Computed values

Q: What does r2SCAN give for inverse trirutile Mn2TeO6 in P42/mnm?
A: The theoretical E_g^dir is 0.60 eV.

Task: estimate the r2SCAN result for BaCu6S4 in I4/mmm.
Answer: total magnetic moment per atom 0.00 μB per atom

Q: What does r2SCAN+rVV10 give for Ca3AsHCl2 in P4/mmm?
A: The volume per atom is 25.7 Å3/atom.

Task: estimate the r2SCAN+rVV10 result for BaGa2Te4 in I-4.
Answer: formation enthalpy -0.87 eV/atom

Task: estimate the r2SCAN result for WBeB2 in Cmcm.
Answer: total magnetic moment per atom 0.00 μB per atom

Task: estimate the r2SCAN result for Pd2AgCd3 in P4/mmm.
Answer: K_0 108 GPa

Q: What does r2SCAN+D3 give for NaAgBi2S4 in Cmc21?
A: The total magnetic moment per atom is 0.00 μB per atom.

Task: estimate the r2SCAN+U result for CoMnFe4O8 in C2/m.
Answer: total magnetic moment per atom 0.57 μB per atom
Experimentally, Co0.5Mn0.5Fe2O4 (Fd-3m) has a saturation moment per atom of 0.53 μB (nanostructure, 4.2 K, VSM to 12 T).

Q: What does r2SCAN+rVV10 give for Ta4As2Te3 in R3m?
A: The formation enthalpy is -0.43 eV/atom.

Q: What does r2SCAN give for ZrW2 in P63/mmc (NSP calculation)?
A: The formation enthalpy is -0.10 eV/atom.

Task: estimate the r2SCAN result for Be2B2O5 in Pna21.
Answer: volume per atom 7.1 Å3/atom

Q: What does r2SCAN give for Li2OsVO6 in R3?
A: The volume per atom is 9.5 Å3/atom.

Task: estimate the r2SCAN result for EuRuIrAs2 in I-4m2.
Answer: theoretical density 10.16 g cm⁻³, cohesion energy 5.04 eV/atom and density of states at the Fermi level 0.44 per eV per atom

Q: What does PBE give for Y4Cu7Be2Si7 in P4mm?
A: The volume per atom is 15.5 Å3/atom.

Task: estimate the r2SCAN result for NaInS2 in R-3m.
Answer: S release energy relative to solid S 1.58 eV per S atom and relative mass loss Δm/m_0 for the first S removal step 7.9 %

Q: What does r2SCAN+U give for beta-Mn2V2O7 in C2/m?
A: The largest local moment is 4.14 Bohr magnetons, the volume magnetization μ_0M is 0.83 T and the energy gain of the FM state over the most stable alternative spin configuration is 1 meV per magnetic atom.
Experiment gives Mn2V2O7 (alpha, triclinic, P-1) an ordered moment of 5.19 μB (single crystal, for Mn, 4 K, single-crystal neutron diffraction refinement).

Q: What does HSE06 give for Hg2Au4SeS3 in P21?
A: The theoretical E_g^dir is 1.95 eV.

Task: estimate the r2SCAN+U result for Nd2FeAlO6 in P21/c.
Answer: formation enthalpy -3.21 eV/atom

Q: What does r2SCAN give for Ti6In2N in P-3m1?
A: The total magnetic moment per atom is 0.00 μB per atom.

Q: What does PBE give for Eu3Cu2P2N in R-3m?
A: The largest local moment is 6.67 Bohr magnetons, the volume magnetization μ_0M is 1.56 T, the absolute spin polarisation at the Fermi level is 92 % and the energy gain of the FM state over the most stable alternative spin configuration is 21 meV per magnetic atom.

Task: estimate the r2SCAN result for Ba2Mn3As4 in Amm2.
Answer: total magnetic moment per atom 0.00 μB per atom

Q: What does r2SCAN+U give for NaVMoO6 in Cm?
A: The volume per atom is 12.9 Å3/atom.

Q: What does r2SCAN give for Hf3OsPt4In2 in P4/mmm?
A: The theoretical density is 15.89 g cm⁻³, the E_compound − E_competing phases is 92 meV per atom, the cohesion energy is 6.31 eV/atom and the density of states at the Fermi level is 0.38 per eV per atom.

Q: What does HSE06 give for chalcopyrite CuAlS2?
A: The formation enthalpy is -0.99 eV/atom.

Task: estimate the r2SCAN+rVV10 result for Cs2PtSe4 in C2/m.
Answer: theoretical density 5.66 g cm⁻³, E_compound − E_competing phases 18 meV per atom and cohesion energy 3.50 eV/atom

Task: estimate the r2SCAN result for La2Fe2Co12Zn3 in Cm.
Answer: volume per atom 13.8 Å3/atom

Task: estimate the r2SCAN result for CaCdB2O5 in P-1.
Answer: theoretical density 3.94 g cm⁻³ and cohesion energy 5.87 eV/atom

Q: What does PBE give for B2 ThSb?
A: The volume per atom is 28.8 Å3/atom.
Experiment gives ThSb (Fm-3m) a volume of 31.52 Å³/atom (diffraction).

Q: What does r2SCAN give for PrAcI6 in P-6 (remark: 4f moments left out)?
A: The total magnetic moment per atom is 0.00 μB per atom.

Task: estimate the r2SCAN result for YbBi2O4Br in P4/mmm.
Answer: theoretical density 8.89 g cm⁻³, E_compound − E_competing phases -62 meV per atom and cohesion energy 4.45 eV/atom

Task: estimate the r2SCAN result for Ba2Pt3H12 in I4/mmm.
Answer: theoretical density 7.03 g cm⁻³, E_compound − E_competing phases 217 meV per atom, cohesion energy 3.19 eV/atom and density of states at the Fermi level 0.10 per eV per atom

Task: estimate the PBE result for Y2FeCo3 in P63/mmc.
Answer: theoretical density 7.22 g cm⁻³, E_compound − E_competing phases 25 meV per atom, cohesion energy 4.88 eV/atom and density of states at the Fermi level 1.32 per eV per atom